r2SCAN+rVV10 gives 1T-tantalum diselenide (2 GPa) a DOS within ~0.2 eV of E$_{F}$ of 0.436 states/eV per atom and a ⟨v$_{F}$⟩ of 6.208 10⁵ m/s. vdW-DF-C09 gives IrPtAgAl (P4mm) (on the lattice of CoPtAgAl) a DOS within ~0.2 eV of E$_{F}$ of 0.536 states/eV per atom and a ⟨v$_{F}$⟩ of 5.184 10⁵ m/s. Experiment gives TiB2 (P6/mmm) a shear modulus of 237 GPa (ceramic), a Young's modulus of 551 GPa (hexagonal, ceramic, hot pressed), a C11 of 690 GPa (hexagonal, single crystal, 298 K), a C12 of 48.98 GPa (single crystal, 300 K) and a C13 of 98.4 GPa (single crystal, 300 K, rectangular parallelepiped resonance). r2SCAN gives AlB2-type titanium diboride (P6/mmm) a DOS within ~0.2 eV of E$_{F}$ of 0.125 states/eV per atom, a G$_{H}$ of 267.1 GPa, a Hill-averaged Young's modulus of 597.8 GPa, an elastic stiffness constant C$_{11}$ of 680.7 GPa, an elastic stiffness constant C$_{12}$ of 70.14 GPa and an elastic stiffness constant C$_{13}$ of 102.3 GPa. WC predicts that YCoGa$_{5}$ (P4/mmm) has a DOS within ~0.2 eV of E$_{F}$ of 0.293 states/eV per atom.